Simulation summary

| Crystal | Symmetry | Functional | Volume [Å³/atom] | measured |
|---|---|---|---|---|
| antiperovskite La3InO | Pm-3m | r2SCAN | 26 | - |
| Lu2(CN2)3 | P6322 | r2SCAN | 15 | Lu2(CN2)3 (R32): volume 15.16 Å³/atom (293 K, diffraction) |
| Rb2SiO3 | Cmce | HSE06 | 19 | Rb2SiO3 (P21/c): volume 19.01 Å³/atom (diffraction) |
| Ca2CrTiO6 | P21/c | r2SCAN+U | 11 | - |